DFT results

r2SCAN+D3(BJ) predicts that ZrTi3Te8 (R-3m) (-1% uniaxial strain along [1-100]) has a volume of 28.8 Å³ per atom. DFT-HSE06 gives the niobium nickel silicide NbNiSi (P4/nmm) a volume of 13.4 Å³ per atom. r2SCAN+rVV10 predicts that HfZrTiTe6 (P3m1) has a volume of 29.5 Å³ per atom. SevenNet-0+D3(BJ) (machine-learned potential) predicts that cubic spinel Ga₂ZnO₄ has a volume of 10.6 Å³ per atom. DFT-r2SCAN predicts that Ti2RhZn (Fm-3m) has a volume of 15.1 Å³ per atom. DFT-r2SCAN gives the Ba-Ca-Zn compound BaCa₄Zn (P4/mmm) a volume of 39.5 Å³ per atom. DFT-PBEsol gives the Fe-Mo-Al compound FeMo₃Al₂ (P3m1) (remark: not the ground state) a volume of 14.3 Å³ per atom. DFT-r2SCAN predicts that the Mn-Pt compound MnPt₅ (Cmmm) has a volume of 15.1 Å³ per atom. PET-OMAD-S+D3(BJ) (machine-learned potential) predicts that BiSb₃Se₂Te₄ (Pm) has a volume of 28.5 Å³ per atom. DFT-PBEsol gives In₃Cu₃AuAg₂Y₃ (Imm2) a volume of 19.0 Å³ per atom. PET-MAD-S 1.6 (machine-learned potential) predicts that the strontium tin fluoride SrSnF₆ (R3̄) has a volume of 13.2 Å³ per atom. optPBE-vdW gives rhombohedral graphite (C) (R3̄m) (P = 1.5 GPa) a volume of 8.7 Å³ per atom. Experiment gives C (R-3m) at ambient pressure a volume of 8.74 Å³/atom (diffraction). PET-MAD-S 1.6 (machine-learned potential) predicts that Mg4ZnTe5 (R3m) has a volume of 32.6 Å³ per atom. PET-MAD-S 1.6 (machine-learned potential) gives In₂Ge₂ScGaTe₆ (C2) a volume of 28.6 Å³ per atom. DFT-r2SCAN predicts that CaRbH₂F (P4/mmm) (-0.8% [100] uniaxial strain) has a volume of 17.9 Å³ per atom. DFT-PBEsol predicts that YRbSSe (R3m) has a volume of 27.9 Å³ per atom.